{"formula": "ScSe2", "sg": "C2/m", "xc": "DFT (r2SCAN)", "magnetic moment [μB per atom]": 0.00}
{"formula": "Y3MgN3", "sg": "P4/mmm, no. 123", "xc": "DFT (r2SCAN)", "magnetic moment [μB per atom]": 0.00}
{"formula": "Al2Si2O7", "sg": "P2_1/c, no. 14", "xc": "DFT (r2SCAN)", "magnetic moment [μB per atom]": 0.00}
{"formula": "CuAg3Au3Ga2", "sg": "P-62m, no. 189", "xc": "DFT (r2SCAN)", "magnetic moment [μB per atom]": 0.00}
{"formula": "ilmenite NiTiO3", "sg": "R-3", "measured": "saturation moment per atom 0.446 μB (in a saturating field, 1.5 K, pulsed-field magnetisation)", "xc": "hybrid DFT (HSE06)", "magnetic moment [μB per atom]": 0.00}
{"formula": "CaYGe2", "sg": "Cmcm", "xc": "DFT (r2SCAN)", "magnetic moment [μB per atom]": 0.00}
{"formula": "ScHgB", "sg": "R-3m, no. 166", "xc": "DFT (r2SCAN)", "remark": "the magnetic order is undecided", "magnetic moment [μB per atom]": 0.04}
{"formula": "RbTa2SbO8", "sg": "P2/c, no. 13", "xc": "r2SCAN+rVV10", "magnetic moment [μB per atom]": 0.00}
{"formula": "MgVSi2O6", "sg": "C2/c, no. 15", "xc": "r2SCAN+U", "magnetic moment [μB per atom]": 0.00}
{"formula": "CaCuSbS3", "sg": "Pmn2_1, no. 31", "xc": "r2SCAN+rVV10", "magnetic moment [μB per atom]": 0.00}
{"formula": "Pd8InB", "sg": "P3m1, no. 156", "xc": "DFT (r2SCAN)", "magnetic moment [μB per atom]": 0.00}
{"formula": "CaIrO3-type magnesium metasilicate", "xc": "DFT (r2SCAN)", "magnetic moment [μB per atom]": 0.00}
{"formula": "Se5S", "sg": "C2, no. 5", "xc": "DFT (r2SCAN)", "magnetic moment [μB per atom]": 0.00}
{"formula": "ordered CsMg0.7Zn0.3As", "sg": "C222, no. 21", "xc": "DFT (r2SCAN)", "magnetic moment [μB per atom]": 0.00}
{"formula": "Ca3La3Os2O12", "sg": "P1, no. 1", "xc": "DFT (r2SCAN)", "magnetic moment [μB per atom]": 0.00}
{"formula": "Cs2Na", "sg": "P6_3/mmc, no. 194", "xc": "r2SCAN+rVV10", "magnetic moment [μB per atom]": 0.02}
{"formula": "GaTeI", "sg": "Pnma, no. 62", "xc": "r2SCAN+rVV10", "magnetic moment [μB per atom]": 0.00}
{"formula": "Ba2CuGa", "sg": "P6_3/mmc, no. 194", "xc": "rev-vdW-DF2", "magnetic moment [μB per atom]": 0.00}
{"formula": "Bi7Ir(PO4)8", "sg": "P1, no. 1", "xc": "r2SCAN+rVV10", "magnetic moment [μB per atom]": 0.00}
{"formula": "LiCu4O5", "sg": "I4/m, no. 87", "xc": "DFT (PBEsol)", "magnetic moment [μB per atom]": 0.00}
{"formula": "Zr6CN3", "sg": "R3, no. 146", "xc": "DFT (r2SCAN)", "magnetic moment [μB per atom]": 0.00}
{"formula": "BaAg2O2", "sg": "I41/amd", "xc": "r2SCAN+rVV10", "magnetic moment [μB per atom]": 0.00}
{"formula": "LaCuO3", "sg": "Pm-3m, no. 221", "xc": "r2SCAN+U+rVV10", "magnetic moment [μB per atom]": 0.00}
{"formula": "Li2Sr3Y2Mg11N12", "sg": "C2/m, no. 12", "xc": "DFT (r2SCAN)", "magnetic moment [μB per atom]": 0.00}
{"formula": "NiPt", "sg": "Pmma, no. 51", "measured": "NiPt (disordered, Fm-3m): saturation moment per atom 0.25 μB (disordered, vibrating sample magnetometer)", "xc": "DFT (r2SCAN)", "magnetic moment [μB per atom]": 0.68}
{"formula": "Ag2HgGeTeS3", "sg": "Cm, no. 8", "xc": "r2SCAN+rVV10", "magnetic moment [μB per atom]": 0.00}
{"formula": "TaCo3", "sg": "P63/mmc", "xc": "DFT (r2SCAN)", "magnetic moment [μB per atom]": 0.46}
{"formula": "Ni2Pd4Cu3In3", "sg": "P4/mmm, no. 123", "xc": "DFT (r2SCAN)", "remark": "the magnetic order is undecided", "magnetic moment [μB per atom]": 0.00}
{"formula": "KPrPd6O8", "sg": "Pm-3, no. 200", "xc": "DFT (r2SCAN)", "remark": "4f moments left out", "magnetic moment [μB per atom]": 0.00}
{"formula": "ordered Ta0.25Nb0.75PtIn0.75Ga0.25", "sg": "I222, no. 23", "xc": "r2SCAN+rVV10", "magnetic moment [μB per atom]": 0.00}
{"formula": "ordered Sc0.25Al0.75N", "sg": "Amm2, no. 38", "xc": "DFT (r2SCAN)", "magnetic moment [μB per atom]": 0.00}
{"formula": "M-LiTa3O8", "xc": "DFT (r2SCAN)", "magnetic moment [μB per atom]": 0.00}